According to DFT-LDA, Ni4TiPbO8 (space group F-43m) (on the lattice of Ni4TiGeO8) (remark: doubtful) has a mean density of states in a window of roughly ±0.4 eV centred on E_F of 0.393 states/eV per atom and a spin polarization around the Fermi energy of 18.24 %. At the DFT (r2SCAN) level, Se2SnTe2W (space group P3m1, trigonal) shows a mean density of states in a window of roughly ±0.2 eV centred on E_F of 0.331 states/eV per atom. In experiments on AlP (F-43m), the band gap is 2.45 eV (300 K, indirect). According to GW (G0W0@PBE), zinc blende aluminum phosphide (space group F-43m, cubic) has a calculated energy gap of 2.39 eV. At the revPBE level, HfN3VZr (space group P-3m1, trigonal) shows a magnetic moment of 0.14 μB per atom. At the DFT (PBE) level, Ba3SrTe4 (space group Pm-3m, cubic) shows a m_h* (harmonic average over directions) of 0.366 m_e. According to DFT-LDA, HfS5SeTa2 (space group P3m1, trigonal) has a mean density of states in a window of roughly ±0.2 eV centred on E_F of 0.440 states/eV per atom. According to DFT (PBEsol), Ag2NbO6Ta (space group R3, rhombohedral) has a unit-cell edge length a of 5.475 angstrom, a c-axis length of 13.83 angstrom, a ρ of 8.125 g/cm³, a nearest-neighbor distance averaged over all atoms of 2.022 angstrom, a d_min(Ta–first shell) of 1.942 angstrom and a maximum distance from Ta to its first-shell neighbors of 2.052 angstrom. According to PET-MAD-S 1.6 (machine-learned potential), O5TiW (space group Pmn2_1, orthorhombic) has a Hill-averaged shear modulus G_H of 52.08 GPa, a Young's modulus (Voigt–Reuss–Hill average) of 139.2 GPa, a Poisson's ratio (Voigt–Reuss–Hill average) of 0.336, a polycrystalline longitudinal sound velocity of 6.109 km s⁻¹, a v_t (polycrystal) of 3.036 km s⁻¹ and a Debye temperature from elastic constants of 430.4 K. Experimentally, SSeSn (alloy, P-3m1) has a band gap of 1.59 eV (nanostructure, diffuse reflectance). At the DFT-LDA level, SSeSn (space group P3m1, trigonal) (P3m1 order with 20% unlike pairs) shows a calculated energy gap of 0.46 eV. In experiments on HfSe2 (P-3m1), the density is 7.46 g/cm³. At the DFT (PBE) level, hafnium diselenide (space group P4_2/nmc, tetragonal) shows a unit-cell edge length a of 4.610 angstrom, a c-axis length of 6.755 angstrom, a ρ of 7.784 g/cm³, a nearest-neighbor distance averaged over all atoms of 2.673 angstrom, a d_min(Hf–first shell) of 2.673 angstrom and a maximum distance from Hf to its first-shell neighbors of 2.673 angstrom. According to DFT (r2SCAN), Bi2Sr (space group Cmcm, orthorhombic) (on the lattice of CaBi2) (remark: doubtful) has a mean density of states in a window of roughly ±0.2 eV centred on E_F of 0.351 states/eV per atom. According to WC, D019 Ti3Ga (space group P63/mmc) (+1.5% shear strain between [11-20] and [0001]) has a calculated energy gap of 0.00 eV. According to HSE06@PBE, a 2D sheet of tin diselenide (+2.4% biaxial strain in its plane) has a calculated energy gap of 1.47 eV. According to DFT-LDA, theta-CuGa2 (space group P4/mmm) has a mean density of states in a window of roughly ±0.2 eV centred on E_F of 0.250 states/eV per atom and an average Fermi velocity of 10.88 10⁵ m/s. According to PBE+D3(BJ), MoS2Te2W (space group P-6m2, hexagonal) (remark: doubtful) has a C44 of 27.89 GPa and a Poisson's ratio (Voigt–Reuss–Hill average) of 0.291. According to HSE03, zinc chloride (space group R-3m, rhombohedral) has a calculated energy gap of 5.51 eV. According to DFT (PBE), Al3AsP2 (space group P3m1, trigonal) (+2.4% biaxial strain in the (0001) plane) has a CBM effective mass of 0.34 m_e. When unstrained Al2O3 (corundum, R-3c) is measured, the refractive index is 1.768 (at 589.3 nm, birefringent). When unstrained Al2O3 (phase not stated) is measured, the electronic permittivity is 3.1. According to DFT (PBEsol), alumina (space group R-3, rhombohedral) (+2% uniaxial strain along [0001], other dimensions held) has a lowest Γ-point phonon frequency excluding acoustic modes (imaginary reported as negative) of 270.4 1/cm, an average high-frequency dielectric constant of 3.162 and a long-wavelength index of refraction (isotropic average) of 1.778. According to DFT (PBE), Mg3O4Zn (space group Pm-3m, cubic) has a ρ of 4.297 g/cm³, a nearest-neighbor distance averaged over all atoms of 2.138 angstrom, a unit-cell edge length a of 4.276 angstrom and a shortest Zn nearest-neighbor distance of 2.138 angstrom. According to SevenNet-l3i5 (machine-learned potential), LuO14Ta2Y5 (space group C2/m, monoclinic) has a Hill-averaged shear modulus G_H of 70.49 GPa, a Young's modulus (Voigt–Reuss–Hill average) of 181.2 GPa, a Poisson's ratio (Voigt–Reuss–Hill average) of 0.285, a polycrystalline longitudinal sound velocity of 5.869 km s⁻¹, a v_t (polycrystal) of 3.217 km s⁻¹ and a Debye temperature from elastic constants of 450.0 K. At the PET-OMat-S (machine-learned potential) level, As2Ga3Sb (space group F222, orthorhombic) (Imm2 order) shows a V/N of 25.8 Å^3/atom. At the DFT (PBEsol) level, a 2D sheet of cobalt(II) bromide (remark: without LO-TO splitting) shows a maximum zone-center phonon frequency (no LO-TO splitting) of 209 1/cm. At the PET-MAD-S 1.6 (machine-learned potential) level, zirconium titanate (space group R-3m, rhombohedral) shows a V/N of 10.1 Å^3/atom. At the revTPSS level, niobium indium carbide MAX phase (-0.75% biaxial strain in the (11-20) plane) shows a mean density of states in a window of roughly ±0.2 eV centred on E_F of 0.436 states/eV per atom. As measured, GaSb (F-43m) has a density of 5.613 g/cm³ (cubic, 298 K) and a = 6.096 Å (300 K). According to DFT (PBEsol), zinc blende gallium antimonide (space group F-43m, cubic) has a ρ of 5.571 g/cm³, a nearest-neighbor distance averaged over all atoms of 2.647 angstrom, a unit-cell edge length a of 6.112 angstrom and an average of the 4 shortest interatomic distances from the Ga site of 2.647 angstrom. At the PET-OMAD-S (machine-learned potential) level, AlGa (space group R-3m, rhombohedral) (-2% biaxial strain in the (0001) plane) (remark: without LO-TO splitting) shows a maximum zone-center phonon frequency (no LO-TO splitting) of 242 1/cm. According to vdW-DF, wurtzite MgO (space group P63mc) (-3% biaxial strain in the (11-20) plane) has a lowest Γ-point phonon frequency excluding acoustic modes (imaginary reported as negative) of 193.2 1/cm. According to PBE+U, Co6O8V (space group R-3m, rhombohedral) has a unit-cell edge length a of 6.055 angstrom and a c-axis length of 14.74 angstrom. According to PET-OMat-S (machine-learned potential), Al2NiRu (space group I4/mmm, tetragonal) has a V/N of 12.8 Å^3/atom. At the PET-MAD-S 1.6 (machine-learned potential) level, CoNi2Si6 (space group P-3m1, trigonal) (-1.5% biaxial strain in the (0001) plane) shows a strain-induced change in total energy of 6.242 meV per atom and a half-trace of the in-plane stress tensor (compression negative) of -5.428 GPa. According to DFT (PBEsol), GeO8TaZr2 (space group P-4m2, tetragonal) has a formation energy from the elements of -2.75 eV atom⁻¹. According to GFN1-xTB (tight binding), MoS4W (space group P-6m2, hexagonal) (+0.5% biaxial strain in the (0001) plane) (remark: doubtful: it relaxed to a cell whose proportions differ from the given one's by over 8%) has a CBM effective mass of 0.83 m_e.